{"formula": "cubic strontium hafnium oxide", "xc": "SevenNet-0 (machine-learned potential)", "V/N [Å³/atom]": 14.2}
{"formula": "α-quartz silicon dioxide", "observed": "SiO2 (P42/mnm): optical gap = 8.75 eV (single crystal, 290 K, optical absorption threshold)", "xc": "PBE0@PBE", "theoretical minimum direct band gap [eV]": 8.745}
{"formula": "germanium monophosphide (GeP)", "case": "nanosheet, ε_biax = +1% in plane", "xc": "DFT-LDA", "hole effective mass mh* harmonically averaged over directions [m₀]": 2.214}
{"formula": "Y6AlN7", "sg": "C2/m", "xc": "SevenNet-0 (machine-learned potential)", "V/N [Å³/atom]": 14.0}
{"formula": "rutile titania", "case": "-3% equibiaxial strain in (001), other strain components zero", "observed": "unstrained TiO2 (rutile, P42/mnm): smallest direct gap = 3.2 eV", "xc": "HSEsol", "theoretical minimum direct band gap [eV]": 3.396}
{"formula": "Co2GaAl", "sg": "P4/mmm", "xc": "DFT (PBE)", "V/N [Å³/atom]": 11.8}
{"formula": "defect chalcopyrite CdAl2Se4", "sg": "I-4", "case": "+1.6% biaxial strain in the (001) plane", "xc": "DFT (PBEsol)", "out-of-plane strain ε⊥ for the (001) orientation [%]": -1.932}
{"formula": "cobalt monoaluminide (CoAl)", "sg": "P2_13", "case": "[001] axis strained uniaxially by -0.5%", "observed": "unstrained CoAl (Pm-3m): band gap = 0 eV (metallic, no gap)", "xc": "DFT (PBEsol)", "theoretical E_gap [eV]": 0.00}
{"formula": "RbGaO2", "sg": "Fd-3m", "case": "(001) in-plane biaxial strain of +1%", "xc": "DFT-LDA", "electron effective mass m* [m₀]": 0.30}
{"formula": "BaCaSn2O6", "sg": "Amm2", "case": "lattice parameters set to BaCaTi2O6 values", "xc": "r2SCAN meta-GGA", "lowest ω_opt(Γ) (< 0 if imaginary) [cm-1]": -66.86, "mean clamped-ion dielectric constant": 3.876, "direction-averaged n(0)": 1.969}
{"formula": "Hf2Zr3C5", "sg": "R-3m", "case": "-1% uniaxial strain along [1-100]", "xc": "DFT (PBEsol)", "a-axis lattice constant [angstrom]": 3.262, "c-axis length [angstrom]": 40.32, "crystallographic density Dx [g/cm^3]": 9.208, "avg. NN distance rNN [angstrom]": 2.306, "minimum first-shell coordination distance d_min of C [angstrom]": 2.297, "largest C–ligand distance in the first coordination shell [angstrom]": 2.332}
{"formula": "Al2SeS", "case": "nanosheet", "xc": "HSE06 hybrid DFT", "E_vac − E_CBM [eV]": 3.77}
{"formula": "AlInGa2O6", "sg": "P-3m1", "case": "(10-10) in-plane biaxial strain of -0.75%", "xc": "DFT (PBEsol)", "remark": "doubtful: it includes the strain energy of another functional's geometry", "energy relative to the unstrained structure [meV/atom]": -0.786}
{"formula": "Ca3CTe", "sg": "Pm-3m", "xc": "PBEsol+D3(BJ)", "remark": "without LO-TO splitting", "maximum zone-center phonon frequency (no LO-TO splitting) [cm-1]": 379}
{"formula": "Li6ZnCl8", "sg": "Fm-3m", "xc": "DFT (PBEsol)", "crystallographic density Dx [g/cm^3]": 2.464, "avg. NN distance rNN [angstrom]": 2.499, "a-axis lattice constant [angstrom]": 10.17, "avg. NN distance at the Zn site (6 neighbors) [angstrom]": 2.447}
{"formula": "AuSbTeSe", "sg": "R3m", "xc": "revPBE", "remark": "doubtful", "mean magnitude of the group velocity on the Fermi surface [10⁵ m/s]": 7.895}
{"formula": "Ni4SiGe3", "sg": "Cm", "xc": "MACE-MPA-0 (machine-learned potential)", "bulk modulus B [GPa]": 136}
{"formula": "Ca2Ag3Ga3", "sg": "Pm", "case": "-3% biaxial strain in the (010) plane", "xc": "DFT (PBEsol)", "theoretical E_gap [eV]": 0.00}
{"formula": "SnGeSi2P4", "sg": "I-4", "xc": "DFT (PBEsol)", "density of states N(E) averaged over approximately EF ± 0.2 eV [states/eV per atom]": 0.358}
{"formula": "SnTe", "sg": "R3m", "observed": "SnTe (Fm-3m): volume = 31.45 Å³/atom (diffraction)", "xc": "DFT (PBEsol)", "V/N [Å³/atom]": 31.1}
{"formula": "Cs2CuF4", "sg": "I4/mmm", "case": "2 GPa", "observed": "Cs2CuF4 (K2NiF4 type, I4/mmm) at ambient pressure: a = 4.403, c = 14.032 Å (diffraction)", "xc": "DFT (PBEsol)", "a-axis lattice constant [angstrom]": 4.194, "c-axis length [angstrom]": 13.93, "crystallographic density Dx [g/cm^3]": 5.496, "avg. NN distance rNN [angstrom]": 2.267, "avg. NN distance at the Cu site (6 neighbors) [angstrom]": 2.042}
{"formula": "BaMgTi2O6", "sg": "Pmm2", "xc": "rSCAN", "remark": "doubtful", "electron effective mass m* [m₀]": 1.07}
{"formula": "RbKRhF6", "sg": "F-43m", "case": "[001] axis strained uniaxially by +0.75%", "xc": "DFT (PBE)", "net spin moment [μ_B/atom]": 0.11}
{"formula": "Sc2FeAlO6", "sg": "P4/mmm", "case": "12 GPa", "xc": "CHGNet 0.3.0 (machine-learned potential)", "V/N [Å³/atom]": 9.9}
{"formula": "GaAlSb2", "sg": "Pm", "case": "[010] axis strained uniaxially by -1.6%", "xc": "CHGNet 0.3.0 (machine-learned potential)", "energy relative to the unstrained structure [meV/atom]": 0.547, "applied uniaxial stress (σ > 0 for tension) [GPa]": -0.366}
{"formula": "Sr2HfZrO6", "sg": "Amm2", "xc": "DFT (PBE)", "V/N [Å³/atom]": 14.4}
{"formula": "Ba3SnO4", "case": "nanosheet, uniaxial ε = +2% along the shortest lattice translation", "xc": "DFT (PBEsol)", "remark": "doubtful", "a-axis lattice constant [angstrom]": 4.772}
{"formula": "Rb2P3", "sg": "Fmmm", "observed": "volume = 31.77 Å³/atom (diffraction)", "xc": "DFT (PBE)", "V/N [Å³/atom]": 33.1}
{"formula": "TaRuCo2", "sg": "P4/mmm", "xc": "SevenNet-0 (machine-learned potential)", "V/N [Å³/atom]": 13.1}
{"formula": "GeSi3", "sg": "P3m1", "case": "[0001] axis strained uniaxially by +1.6%", "xc": "DFT (PBEsol)", "lowest ω_opt(Γ) (< 0 if imaginary) [cm-1]": 86.20}
{"formula": "tetragonal PbTiO3", "sg": "P4mm", "case": "-0.8% biaxial strain in the (001) plane", "observed": "unstrained PbTiO3 (P4mm): volume = 12.62 Å³/atom (298 K, diffraction)", "xc": "DFT (PBE)", "remark": "doubtful: it relaxed to a cell whose proportions differ from the given one's by over 8%", "V/N [Å³/atom]": 14.1}
{"formula": "ScAlN2", "sg": "P3m1", "xc": "SevenNet-l3i5 (machine-learned potential)", "enthalpy of formation [eV/atom]": -1.47}